{"compound": "h-BN", "space_group": "P63/mmc", "system": "-3% uniaxial strain along [11-20], other dimensions held", "method": "GFN1-xTB (tight binding)", "effective mass of electrons [m_e]": 0.70}
{"compound": "Cs2CuScCl6", "space_group": "P-3m1", "system": "lattice fixed to that of Cs2CuAlCl6", "method": "PBE0", "theoretical band gap [eV]": 4.4}
{"compound": "wurtzite indium phosphide", "experiment": "InP (F-43m): volume 25.27 Å³/atom (diffraction)", "method": "GFN1-xTB (tight binding)", "volume per atom [Å³/atom]": 27}
{"compound": "ordered Ge0.5Sn0.5Se2", "system": "2D sheet", "method": "DFT-LDA", "remark": "doubtful: the gap is so narrow that the bands may be inverted", "m_h* (harmonic average over directions) [m_e]": 0.352}
{"compound": "MgZnSi2O6", "space_group": "R3", "system": "uniaxially strained by -3.6% along [11-20], zero transverse strain", "method": "r2SCAN meta-GGA", "theoretical band gap [eV]": 5.8}
{"compound": "CuAu-ordered In0.5Ga0.5Sb", "method": "LAK", "volume per atom [Å³/atom]": 34}
{"compound": "4H-SnS2", "space_group": "P63mc", "system": "+0.8% biaxial strain in the (0001) plane", "experiment": "unstrained SnS2 (CdI2 type, P-3m1): smallest direct gap 2.88 eV (single crystal, forbidden direct transitions, optical absorption)", "method": "HSE06 hybrid DFT", "theoretical minimum direct energy gap [eV]": 2.256}
{"compound": "ordered Cd0.5Hg0.5Te", "space_group": "Pmc2_1", "method": "r2SCAN meta-GGA", "remark": "doubtful", "theoretical band gap [eV]": 0.3}
{"compound": "Zn4GeSiO8", "space_group": "P3m1", "method": "mBJ", "effective mass of electrons [m_e]": 0.41}
{"compound": "ordered Ge0.5Si0.5O2", "space_group": "Cmmm", "system": "uniaxially strained by +3% along [010], zero transverse strain", "method": "DFT (PBE)", "static k value": 19}
{"compound": "LuGaAl2O6", "space_group": "R3", "method": "r2SCAN meta-GGA", "formation energy [eV per atom]": -3.1}
{"compound": "AuSbTe2", "space_group": "R3m", "system": "-1% isotropic strain within the (0001) plane", "method": "PET-MAD-S 1.6 (machine-learned potential)", "volume per atom [Å³/atom]": 27}
{"compound": "TiTaAl6", "space_group": "C2/m", "method": "DFT (PBEsol)", "volume per atom [Å³/atom]": 16}
{"compound": "MnCo3Fe8O16", "space_group": "P-4m2", "experiment": "Co0.75Mn0.25Fe2O4 (alloy, Fd-3m): saturation moment per atom 0.4232 μB (nanostructure, 5 K, SQUID magnetometry to 50 kOe)", "method": "r2SCAN meta-GGA", "net magnetic moment μ [μB/atom]": 0.9}
{"compound": "L10 NiPt", "system": "(110)-layered antiferromagnetic order", "method": "DFT (PBEsol)", "volume per atom [Å³/atom]": 13}
{"compound": "CdN2", "space_group": "I4/mmm", "method": "PET-MAD-S 1.6 (machine-learned potential)", "volume per atom [Å³/atom]": 49}